HSE06 run on SrCaO2 (space group P-3m1, #164), ordered P-3m1 structure with 12% unlike-atom pairs finished: volume = 15.3 Å³/atom
PET-OMat-S (machine-learned potential) run on NaBaCdBi (space group P4/nmm) finished: volume = 34.9 Å³/atom
PBEsol run on In4AlGa5As8Bi2 (space group C2) finished: volume = 26.6 Å³/atom
PBEsol run on VIn3O6 (space group R3, #146), FM spin arrangement finished: volume = 12.0 Å³/atom
rev-vdW-DF2 run on P2OS2 (space group C2/m, #12) finished: volume = 17.1 Å³/atom
PBEsol+D3(BJ) run on Ca2SnO4 (space group Pbam, #55) finished: volume = 12.8 Å³/atom; vs measured: volume 13.02 Å³/atom (diffraction)
PBEsol run on CoIn3 (space group P4_2/mnm, #136), +0.8% equibiaxial strain in (100) finished: volume = 20.3 Å³/atom; vs measured: unstrained CoIn3 (P42/mnm): volume 20.68 Å³/atom (diffraction)
HSE06 run on Cd2Y4Au4ZnAgIn6 (space group Imm2, #44) finished: volume = 22.4 Å³/atom
HSE06 run on MgCdS2 (space group P4/mmm), at 3 GPa finished: volume = 18.4 Å³/atom
PBEsol run on Ba2IrScO6 (space group P4/mmm), P4/mmm order with 67% unlike pairs (remark: doubtful) finished: volume = 13.3 Å³/atom
r2SCAN run on Mn3Se4 (space group Fd-3m, #227) finished: volume = 22.1 Å³/atom
MACE-MPA-0 (machine-learned potential) run on TaNbB3 (space group Amm2, #38) finished: volume = 10.2 Å³/atom
r2SCAN run on Al4As3Sb (space group R3m, #160), uniaxially strained by -2% along [0001] finished: volume = 24.2 Å³/atom
r²SCAN+D3(BJ) run on ZrSnPtSe3Te3 (space group Cm), +1.6% biaxial strain in the (100) plane finished: volume = 27.1 Å³/atom
Stillinger-Weber (force field) run on Cd2Zn3S3Se2 (space group R3m, #160) finished: volume = 23.0 Å³/atom
PBEsol run on gray selenium (Se) finished: volume = 24.1 Å³/atom; vs measured: volume 27.10 Å³/atom (diffraction)